RbTmSe2 (R-3m) was studied in HSE06, where its largest spin moment on one atom equals 1.955 μB.
TiGa2 (Cmmm) (+2.4% uniaxial strain along [010]) was studied in PBEsol, where its density of states within about 0.2 eV of the Fermi level equals 0.441 states/eV per atom, its energy relative to the unstrained cell equals 4.104 meV/atom and its uniaxial stress, positive in tension equals 3.833 GPa.
Within OFR2, SrPtAl2 (P2_1/m) (on the lattice of SrFeAl2) is found to have a density of states within about 0.4 eV of the Fermi level of 0.467 states/eV per atom.
Hf3Zr2TiPd6 (Cmm2) was studied in PET-MAD-S 1.6 (machine-learned potential), where its shear modulus (Hill average) equals 40.29 GPa, its Young's modulus (Hill average) equals 107.9 GPa, its Poisson's ratio (Hill average) equals 0.339, its longitudinal speed of sound in a polycrystal equals 3.926 km/s, its transverse speed of sound in a polycrystal equals 1.936 km/s and its elastic Debye temperature equals 246.6 K.
In4SnSe8 (R3m) (+1.5% uniaxial strain along [1-100]) was studied in HSE06, where its theoretical band gap equals 0.36 eV.
TaW2S2Se4 (P3m1) was studied in LDA, where its density of states within about 0.2 eV of the Fermi level equals 0.315 states/eV per atom.
Within optPBE-vdW, Cs2LiMnCl6 (Fm-3m) is found to have a net magnetic moment of 0.40 μB/atom.
germanium disulfide (GeS2) (Fd-3m) was studied in r²SCAN, where its volume equals 19.5 Å³/atom. Experiment gives GeS2 (I-42d) a volume of 22.88 Å³/atom (diffraction).
Tl3Na6SbAs2O12 (I222) was studied in r²SCAN, where its formation energy equals -1.62 eV/atom.
Within PBEsol, ScCd3AlO6 (R3m) (on the lattice of ScZn3AlO6) is found to have a theoretical smallest direct gap of 0.946 eV.
Pb2AgCuS2F2 (P-4m2) was studied in PBEsol, where its hole mass (harmonic mean over directions) equals 0.780 m_e.
Within LDA, CuAuBiSn2 (P3m1) is found to have a lowest optical phonon at the zone centre (negative if imaginary) of 53.55 cm⁻¹.